DFT results

| crystal | symmetry | system | method | remark | result | measured |
|---|---|---|---|---|---|---|
| Ti2VCN2 | No. 164 | - | SevenNet-0 (machine-learned potential) | - | modulus of rigidity (Hill average) 100.8 GPa; aggregate Young's modulus Y (VRH) 270.3 GPa; C11 416.7 GPa; C12 192.4 GPa; C13 232.7 GPa; C33 411.7 GPa | - |
| molybdenum mononitride | No. 194 | - | DFT (PBE) | - | average volume per atom 10.1 Å^3/atom | MoN (P63mc): volume 10.01 Å³/atom (diffraction) |
| YSc2N3 | P4/mmm | - | PET-MAD-S 1.6 (machine-learned potential) | - | C44 145.3 GPa; ν (Hill average) 0.169; longitudinal sound velocity v_l (polycrystalline) 8.574 km/s; S-wave velocity of the polycrystalline material 5.411 km/s; θ_D from the mean sound velocity 763.2 K | - |
| CoNiSi2 | Pmn21 | -2% biaxial strain in the (100) plane | DFT (PBE) | - | average volume per atom 11.9 Å^3/atom | - |
| cubic lead hafnate | No. 221 | - | DFT (PBE) | - | average volume per atom 14.4 Å^3/atom | PbHfO3 (Pbam): volume 14.10 Å³/atom (100 K, diffraction) |
| ScBN2 | No. 156 | - | r2SCAN meta-GGA | doubtful: it includes the strain energy of another functional's geometry | E_f -0.82 eV per atom | - |
| CoTlFeO4 | Pnma | - | PBE+U | - | a-axis lattice constant 9.702 angstrom; lattice parameter b 6.534 angstrom; c-axis lattice parameter 5.477 angstrom | - |
| CdZnW2O8 | No. 3 | uniaxial strain ε = +2% along [010] | DFT (PBEsol) | - | theoretical E_g 2.84 eV | - |
| ordered GaSe0.5S0.5 | No. 187 | - | PBE+D3 | - | C33 55.08 GPa; C44 12.41 GPa; ν (Hill average) 0.237 | - |
| Ti4GaC2Bi | No. 187 | - | DFT (PBE) | - | a-axis lattice constant 3.187 angstrom; c-axis lattice parameter 13.61 angstrom; ρ_calc 6.852 g/cm3; average nearest-neighbour interatomic distance 2.343 angstrom; smallest first-neighbour distance of gallium 2.858 angstrom; first-shell Ga bond distance (max.) 3.187 angstrom | - |
| ordered Mg0.5Zn0.5O | No. 156 | biaxial ε_∥ = +2.4%, (0001) plane | MACE-MPA-0+D3(BJ) (machine-learned potential) | - | average volume per atom 12.2 Å^3/atom | - |
| Zr3Pb3C4Ge2 | No. 156 | - | DFT-LDA | doubtful: it includes the strain energy of another functional's geometry | E_f 0.53 eV per atom | - |
| ordered Si0.5Ge0.5O2 | No. 4 | - | SevenNet-l3i5+D3(BJ) (machine-learned potential) | - | average volume per atom 15.2 Å^3/atom | - |
| potassium tantalum oxide | No. 221 | - | vdW-DF | - | modulus of rigidity (Hill average) 123.2 GPa; aggregate Young's modulus Y (VRH) 299.8 GPa; ν (Hill average) 0.216; longitudinal sound velocity v_l (polycrystalline) 7.127 km/s; S-wave velocity of the polycrystalline material 4.288 km/s; θ_D from the mean sound velocity 596.2 K | shear modulus 124 GPa, Young's modulus 316 GPa, Poisson's ratio 0.27, Debye temperature 311 K (single crystal) |
| Fe4Co8ZnGe3 | R-3m | - | DFT (PBE) | - | E_f -0.16 eV per atom | - |
| ilmenite-type lithium tantalate | - | - | DFT (PBE) | - | theoretical E_g (direct) 4.441 eV | LiTaO3 (R3c): smallest direct gap 4.9 eV (298 K) |
| PtHf4C4Sn | No. 156 | - | DFT (PBE) | - | theoretical E_g 0.00 eV | - |
| cobalt difluoride | No. 136 | - | PBE+U | without LO-TO splitting | highest Γ-point phonon frequency 510 cm⁻¹ | - |
| BeMg | No. 187 | P = 8 GPa | r²SCAN+D3(BJ) | - | electronic DOS in a window of about ±0.2 eV centered on the Fermi energy 0.203 states/eV per atom | - |
| BaSrW2O8 | No. 82 | biaxial ε_∥ = +1.5%, (001) plane | DFT (PBEsol) | - | a-axis lattice constant 5.605 angstrom; c-axis lattice parameter 12.02 angstrom; ρ_calc 6.337 g/cm3; average nearest-neighbour interatomic distance 1.936 angstrom; smallest first-neighbour distance of oxygen 1.795 angstrom; first-shell O bond distance (max.) 1.798 angstrom | - |
| Pb2TiHfO6 | No. 38 | - | r2SCAN meta-GGA | doubtful: it includes the strain energy of another functional's geometry | E_f -2.73 eV per atom | - |
| alpha-quartz silicon dioxide | - | biaxial ε_∥ = -2.4%, (0001) plane | PBEsol+D3(BJ) | - | electron effective mass m* 0.68 m₀ | SiO2 (amorphous): electron mass 0.5 m_e (film, tunnelling effective mass, thermally grown thin oxide, Fowler-Nordheim tunnelling) |
| BAlSb2 | No. 160 | biaxial ε_∥ = +0.5%, (0001) plane | vdW-DF-C09 | doubtful: the average over energy may be far from the value at the Fermi level itself, and can even change the other way | electronic DOS in a window of about ±0.2 eV centered on the Fermi energy 0.034 states/eV per atom | - |
| HfTiN2 | Pmmn | - | PET-OMat-S (machine-learned potential) | - | modulus of rigidity (Hill average) 125.9 GPa; aggregate Young's modulus Y (VRH) 322.9 GPa; ν (Hill average) 0.283; longitudinal sound velocity v_l (polycrystalline) 6.491 km/s; S-wave velocity of the polycrystalline material 3.573 km/s; θ_D from the mean sound velocity 537.9 K | - |